Computed values

PBE run on SiO₂ (space group No. 70) finished: atomic volume = 14.0 Å³/atom [experimental value: SiO2 (P3121): volume = 12.58 Å³/atom (diffraction)]
r²SCAN run on LaGe (space group Pnma) finished: atomic volume = 26.9 Å³/atom [experimental value: LaGe (Cmcm): volume = 26.46 Å³/atom (diffraction)]
PBEsol run on NbMoN2 (space group P-3m1) finished: atomic volume = 10.2 Å³/atom
r²SCAN run on Sr2InPO6 (space group P4/mmm) finished: atomic volume = 12.3 Å³/atom
MACE-MPA-0 (machine-learned potential) run on NiAs-type TiS finished: atomic volume = 14.8 Å³/atom [experimental value: volume = 15.18 Å³/atom (diffraction)]
r²SCAN run on NaSbTe₂ (space group No. 123) finished: atomic volume = 30.1 Å³/atom
PBEsol run on LiAuCuAl (space group No. 216) finished: atomic volume = 13.6 Å³/atom
PBEsol+D3 run on Ca₂MgCdN₂I₂ (space group No. 35) finished: atomic volume = 25.1 Å³/atom
CHGNet 0.3.0 (machine-learned potential) run on K2BaSi4 (space group Ima2) (remark: doubtful: it relaxed to a cell whose proportions differ from the given one's by over 8%) finished: atomic volume = 30.4 Å³/atom
PBEsol run on Ca2PH (space group P3m1) finished: atomic volume = 23.9 Å³/atom
PBE run on Pb₆O (space group No. 163), -1% biaxial strain parallel to (0001) finished: atomic volume = 28.8 Å³/atom
SevenNet-l3i5 (machine-learned potential) run on Ba₂SrZr₃O₉ (space group No. 164) finished: atomic volume = 15.2 Å³/atom